Calculations on Sr2Sb2O2S3 (C2/m, monoclinic) with HSE06 yield a calculated widest gap near the Fermi level of 1.665 eV and a calculated gap between filled and empty levels of 1.665 eV. Experimentally, Sr2Sb2O2S3 (P21/c) has a band gap of 2.44 eV (powder, diffuse reflectance).